Within rev-vdW-DF2, TaPtSe4 in P2/m is found to have a volume of 22.6 Å³ per atom. Ta4Cr3C7 in R3 (spins parallel) was studied in DFT (LDA), where its net moment equals 0.00 μB per atom. Within rev-vdW-DF2, TaHf2S3Se3 in Cm (on the lattice of TaPt2S3Se3) is found to have a density of states within about 0.2 eV of the Fermi level of 0.314 states/eV per atom. Within WC, lanthanum yttriate in Imma ((100) biaxial strain, ε = -2%) is found to have a calculated smallest direct gap of 3.901 eV. TiRhCu2 in I4/mmm (uniaxial strain ε = +1.5% along [100]) was studied in BLYP, where its density of states within about 0.2 eV of the Fermi level equals 0.485 states/eV per atom, its mean Fermi velocity equals 3.472 10⁵ m/s, its energy relative to the unstrained cell equals 0.898 meV/atom and its uniaxial stress, positive in tension equals 1.444 GPa. Within DFT-PBEsol, MgLa2HfO6 in R-3 (remark: doubtful: two programs disagree under PBEsol) is found to have a mean electron mass of 2.19 electron masses. LuScSi in I4/mmm was studied in DFT (r2SCAN), where its density of states within about 0.2 eV of the Fermi level equals 0.993 states/eV per atom. ordered LaNiSn0.5Si0.5P in P4mm was studied in PET-OMat-S (machine-learned potential), where its shear modulus (Hill average) equals 38.79 GPa, its Young's modulus (Hill average) equals 99.97 GPa, its elastic constant C11 equals 138.4 GPa, its elastic constant C12 equals 64.34 GPa, its elastic constant C13 equals 43.90 GPa and its elastic constant C33 equals 131.5 GPa. Within rev-vdW-DF2, URuB4 in Cmmm is found to have a density of states within about 0.4 eV of the Fermi level of 0.960 states/eV per atom. Within DFT (r2SCAN), V2GeO6 in C2/m (spin polarization neglected) is found to have a volume of 10.0 Å³ per atom. When unstrained Y2O3 (Ia-3) is measured, the volume is 14.87 Å³/atom (diffraction). Within PET-MAD-S 1.6+D3(BJ) (machine-learned potential), B-type yttrium sesquioxide ((010) biaxial strain, ε = +3%) is found to have a volume of 14.2 Å³ per atom. Ru3Co2Rh3 in Pmm2 (pressure: 2.5 GPa) was studied in DFT (r2SCAN), where its net moment equals 0.56 μB per atom.